Calculated properties

trigonal TaNbN (P3m1) | revPBE | average volume per atom: 13.8 Å³/atom
cubic CsPbBr₃, at 4.5 GPa | MACE-MPA-0 (machine-learned potential) | average volume per atom: 36.8 Å³/atom [measured: CsPbBr3 (Pm-3m) at ambient pressure: volume 40.45 Å³/atom (diffraction)]
low quartz (SiO₂) | MACE-MPA-0 (machine-learned potential) | average volume per atom: 13.4 Å³/atom [measured: volume 12.58 Å³/atom (diffraction)]
monoclinic WMoO₆ (Pm), +1% biaxial strain in the (001) plane | rev-vdW-DF2 | average volume per atom: 12.8 Å³/atom
monoclinic CdInS₂Br (C2/m) | PET-OMAD-S (machine-learned potential) | average volume per atom: 23.8 Å³/atom
trigonal RuZrMo₄N₆ (P3m1), +2% uniaxial strain along [1-100] | GGA-PBE | average volume per atom: 10.5 Å³/atom
orthorhombic Ba₂SrSn₃O₉ (Cmmm) | MACE-MPA-0+D3(BJ) (machine-learned potential) | average volume per atom: 14.1 Å³/atom
hcp Cu (P6₃/mmc) | GGA-PBEsol | average volume per atom: 11.4 Å³/atom [measured: Cu (Fm-3m): volume 11.81 Å³/atom (diffraction)]
rutile GeO₂ (P4₂/mnm), +0.8% biaxial strain in the (001) plane | r²SCAN | average volume per atom: 9.4 Å³/atom [measured: unstrained GeO2 (P42/mnm): volume 9.20 Å³/atom (diffraction)]
zincblende SiC | r²SCAN | average volume per atom: 10.4 Å³/atom [measured: volume 10.35 Å³/atom (diffraction)]
rhombohedral BiRuAl₂S₆ (R3), at 5 GPa | CHGNet 0.3.0 (machine-learned potential) | average volume per atom: 18.0 Å³/atom
orthorhombic HfZrO₄ (Cmmm), +3% biaxial strain in the (001) plane | GGA-PBE | average volume per atom: 13.5 Å³/atom
tetragonal HgBa₂CuO₄ (P4/mmm) | MACE-MPA-0 (machine-learned potential) | average volume per atom: 19.0 Å³/atom
orthorhombic Cd₂HgS₃ (Imm2) | GGA-PBE | average volume per atom: 26.4 Å³/atom
CsYSn2O6 (I-42m) | GGA-PBE | average volume per atom: 14.3 Å³/atom
monoclinic HfZrCN (Cm) | GGA-PBEsol | average volume per atom: 12.1 Å³/atom
monoclinic Au (C2/m) | PET-OMat-S (machine-learned potential) | average volume per atom: 18.0 Å³/atom [measured: Au (Fm-3m): volume 16.88 Å³/atom (293 K, diffraction)]
orthorhombic Ti₂HfCN₂ (Imm2), -0.5% uniaxial strain along [100] | GGA-PBEsol | average volume per atom: 10.3 Å³/atom
trigonal Cu₂InScO₄ (P3̄m1) | PBE+U+D3(BJ) | average volume per atom: 13.4 Å³/atom
Nb₂CP MAX phase | r²SCAN | average volume per atom: 13.7 Å³/atom
W4Se5Te3 (Cm), +1.6% biaxial strain in the (100) plane | SevenNet-0+D3(BJ) (machine-learned potential) | average volume per atom: 22.5 Å³/atom
tetragonal AgCuSn (I4mm), at 4 GPa | r²SCAN | average volume per atom: 17.1 Å³/atom
rhombohedral SnSiGe₂ (R3m) | GFN1-xTB (tight binding) | average volume per atom: 25.3 Å³/atom
cubic CuCl (Pm3̄m) | GFN1-xTB (tight binding) | average volume per atom: 15.7 Å³/atom [measured: CuCl (P63mc): volume 21.25 Å³/atom (diffraction)]
PdFe2 (P63/mmc) | SevenNet-l3i5 (machine-learned potential) | average volume per atom: 13.6 Å³/atom
HfNbO4 (Pmmn) | GGA-PBE | average volume per atom: 11.1 Å³/atom
NbRu11 (R32) | PET-MAD-S 1.6 (machine-learned potential) | average volume per atom: 13.9 Å³/atom
In4NAs3 (R3m), +1.2% biaxial strain in the (10-10) plane | PET-OMAD-S (machine-learned potential) | average volume per atom: 25.2 Å³/atom
monoclinic ZrWO₅ (Pm), -1% biaxial strain in the (001) plane | r²SCAN | average volume per atom: 13.5 Å³/atom
trigonal Ga₂YBN₄ (P3m1) | rev-vdW-DF2 | average volume per atom: 10.9 Å³/atom
rhombohedral Si₂CGe (R3m), +0.75% uniaxial strain along [11-20] | GFN1-xTB (tight binding) | average volume per atom: 16.7 Å³/atom
PX-phase PbTiO₃ | GGA-PBE | average volume per atom: 15.3 Å³/atom [measured: volume 14.65 Å³/atom (293 K, diffraction)]